We ran r²SCAN on SrLuCuS3 (space group Cmcm) and found that its V/N is 21 Å³/atom. In experiments on SrLuCuS3 (Cmcm), the volume is 21.15 Å³/atom (298 K, diffraction).
We ran PET-OMat-S (machine-learned potential) on tetragonal Fe2B (space group I4/mcm) (at 8 GPa) and found that its lowest Γ-point phonon frequency excluding acoustic modes (imaginary reported as negative) is 116.1 cm-1.
When AgCuHgSiSe4 (space group I-4) is calculated with SCAN+rVV10, the E_form is -0.3 eV/atom.
We ran HSE06 on Sc2MoAl2Ga (space group C2/m) and found that its speed of sound (longitudinal, polycrystalline) is 6.703 km s⁻¹, its speed of sound (shear waves, polycrystal) is 3.946 km s⁻¹ and its Debye temperature (elastic) is 498.5 K.
When strontium (space group Im-3m) is calculated with r²SCAN, the V/N is 56 Å³/atom. Experimentally, Sr (Fm-3m) has a volume of 56.32 Å³/atom (diffraction).
When YInAl2N4 (space group I-4) is calculated with GGA-PBEsol, the shear modulus (VRH average) is 57.38 GPa, the VRH-averaged elastic modulus E is 153.4 GPa, the elastic modulus C11 is 224.1 GPa, the elastic modulus C12 is 128.4 GPa and the elastic modulus C13 is 139.3 GPa.
When Ca2MgPAs (space group Cmc21) (+1.6% biaxial strain in the (010) plane) is calculated with DD-PBE0, the theoretical band gap E_g is 2.0 eV.
When Na4Br3I (space group I-42m) is calculated with GGA-PBEsol, the V/N is 37 Å³/atom.
We ran PBEsol+D3 on wurtzite zinc monosulfide ((10-10) plane strained biaxially by +2%, remaining dimensions unchanged) and found that its theoretical lowest direct band-gap energy E_dir is 2.254 eV. Measurements on unstrained ZnS (2H, P63mc) find a band gap of 3.91 eV (2 K, gap at Gamma).
When Y2Ga2AlAs5 (space group R3m) is calculated with PET-MAD-S 1.6 (machine-learned potential), the V/N is 27 Å³/atom.
We ran mBEEF on NbW2MoC4 (space group Cmm2) and found that its E_form is -0.1 eV/atom.
When Be4Te3O (space group P-43m) is calculated with SevenNet-0 (machine-learned potential), the V/N is 17 Å³/atom.
When LiInSn2O6 (space group R3) is calculated with r²SCAN, the ε(0) is 13.
When Hg2GeSiSb4 (space group I-4) is calculated with r²SCAN+rVV10+SOC, the V/N is 30 Å³/atom.
We ran PET-OMat-S (machine-learned potential) on LiYAuIn (space group F-43m) and found that its shear modulus (VRH average) is 39.20 GPa, its VRH-averaged elastic modulus E is 99.69 GPa, its elastic modulus C11 is 105.7 GPa, its elastic modulus C12 is 56.16 GPa, its elastic modulus C44 is 53.33 GPa and its Voigt-Reuss-Hill Poisson ratio ν_VRH is 0.271.
We ran HSE06 on Ta5Pd (space group Cmmm) and found that its E_form is -0.1 eV/atom.